First-principles data

When ZnBe3SSe3 [R3m, no. 160] is calculated with PET-OMat-S (machine-learned potential), the volume is 18 Å³/atom. We ran r2SCAN on Zr3SiO8 [Amm2, no. 38] and found that its volume is 11 Å³/atom. We ran PBE+D3(BJ) on GaIn3Se3S [P3m1, no. 156] (+2.4% (0001) biaxial strain) and found that its volume is 28 Å³/atom. When CaSnMoO6 [P312] is calculated with r2SCAN, the volume is 13 Å³/atom. We ran PBE+D3(BJ) on NbAlAs2Cl2 [P2/m, no. 10] (pressurized to 8 GPa) and found that its volume is 18 Å³/atom. When ordered Ge0.5Si0.5O2 [P-6m2, no. 187] is calculated with LDA, the volume is 18 Å³/atom. When Pb4SSe2Te [Pmm2, no. 25] is calculated with rev-vdW-DF2, the volume is 30 Å³/atom. When PtHfS2Se2 [P2/m, no. 10] is calculated with optB88-vdW, the volume is 23 Å³/atom. When BiSbS2I2 [Pmn2_1, no. 31] (uniaxially strained by +1% along [100]) is calculated with LDA, the volume is 28 Å³/atom. When B2NP [P-6m2, no. 187] is calculated with rev-vdW-DF2, the volume is 12 Å³/atom. When Mg2Na2CS [P4mm, no. 99] (+1.5% (001) biaxial strain) is calculated with SevenNet-l3i5 (machine-learned potential), the volume is 19 Å³/atom. We ran PBE on AlInPAs [P3m1, no. 156] and found that its volume is 25 Å³/atom. We ran PET-OMAD-S+D3(BJ) (machine-learned potential) on ordered Ge2.5Si0.5N4 [R-3m, no. 166] (uniaxially strained by -2.4% along [1-100]) and found that its volume is 9 Å³/atom. We ran MACE-MPA-0 (machine-learned potential) on rock-salt HfN [Fm-3m] (+3% biaxial strain in the (001) plane) and found that its volume is 12 Å³/atom. When unstrained HfN (Fm-3m) is measured, the volume is 11.53 Å³/atom (diffraction). We ran SevenNet-l3i5 (machine-learned potential) on Ni5Gd [P6/mmm, no. 191] and found that its volume is 14 Å³/atom. As measured, it has a volume of 13.79 Å³/atom (diffraction). When Ag3Gd2RbTe5 [Cmcm, no. 63] is calculated with PBE+U, the volume is 32 Å³/atom. Experiment gives it a volume of 30.57 Å³/atom (293 K, diffraction). When AgLaO3 [Pm-3m, no. 221] (pressurized to 10 GPa) is calculated with r2SCAN, the volume is 13 Å³/atom. When SnTiSr2O6 [Fm-3m, no. 225] (+1% (001) biaxial strain) is calculated with rigid-ion Morse (force field), the volume is 13 Å³/atom. We ran PET-OMat-S (machine-learned potential) on Ta6CN2 [C2/m] (-1.2% biaxial strain in the (001) plane) and found that its volume is 14 Å³/atom. We ran PBE on GaInO3 [I4/mcm, no. 140] and found that its volume is 11 Å³/atom. Measurements on GaInO3 (P63/mmc) find a volume of 11.42 Å³/atom (diffraction). We ran PET-OMat-S+D3(BJ) (machine-learned potential) on TiHfSr2O6 [Amm2, no. 38] (-1.5% (001) biaxial strain) and found that its volume is 13 Å³/atom. When Hf2Al3C2N3 [Imm2, no. 44] is calculated with r2SCAN, the volume is 10 Å³/atom. We ran PBEsol on BaPb2Ti3O9 [Cmmm] and found that its volume is 12 Å³/atom. We ran LDA on Zn5MgO6 [P31m, no. 157] (+1% (10-10) biaxial strain) and found that its volume is 11 Å³/atom.